First-principles data

Task: estimate the HSE06 result for ordered Sr0.5Ca0.5SnO3 [P4/mmm].
Answer: volume per atom 13.2 Å³/atom

Q: What does r2SCAN give for AgAu5Sn4Sb4 [P-1] (under an applied pressure of 1 GPa)?
A: The volume per atom is 24.2 Å³/atom.

Q: What does PBEsol give for Ba6MgPbO2 [Fm-3m]?
A: The volume per atom is 32.3 Å³/atom.

In experiments on HfN (Fm-3m), the volume is 11.53 Å³/atom (diffraction).
Q: What does PBEsol give for hafnium nitride (HfN) [P63/mmc] (NiAs-type input structure)?
A: The volume per atom is 11.8 Å³/atom.

Task: estimate the OFR2 result for YCoFeGe2 [I-4m2].
Answer: volume per atom 15.4 Å³/atom

Q: What does SOGGA give for Sc3Ti5N8 [R-3m]?
A: The volume per atom is 9.8 Å³/atom.

Task: estimate the MACE-MPA-0+D3(BJ) (machine-learned potential) result for C3H7PO2 [P-1] (under an applied pressure of 2 GPa).
Answer: volume per atom 9.4 Å³/atom

Q: What does HSE06 give for CdHg4S5 [I-4]?
A: The volume per atom is 26.0 Å³/atom.

Task: estimate the PBEsol result for ScRu2BP [Cmcm].
Answer: volume per atom 13.9 Å³/atom

Task: estimate the PET-OMat-S (machine-learned potential) result for MnCoZn2 [I4/mmm].
Answer: volume per atom 12.9 Å³/atom

Task: estimate the GFN1-xTB (tight binding) result for ordered W0.5Mo0.5Se2 [Pm] (remark: doubtful: it relaxed to a cell whose proportions differ from the given one's by over 8%).
Answer: volume per atom 19.2 Å³/atom

Q: What does PBEsol give for Ga5N2PAs2 [R3m] (biaxially strained by -2.4% in the (0001) plane)?
A: The volume per atom is 16.7 Å³/atom.

Task: estimate the PET-OMat-S (machine-learned potential) result for Ta2Mn2FeAl [Cmcm].
Answer: volume per atom 13.6 Å³/atom

Task: estimate the r²SCAN+rVV10 result for Mn2CrTe6 [C2/m].
Answer: volume per atom 26.4 Å³/atom

In experiments on unstrained Li3PO4 (Pmn21), the volume is 9.72 Å³/atom (diffraction).
Q: What does PET-OMat-S (machine-learned potential) give for β-lithium phosphate (-3% axial strain in the [100] direction)?
A: The volume per atom is 9.8 Å³/atom.

Task: estimate the PBEsol result for ordered Sc0.375Ga0.125Al0.5N [Cm] (biaxially strained by -2% in the (010) plane).
Answer: volume per atom 11.6 Å³/atom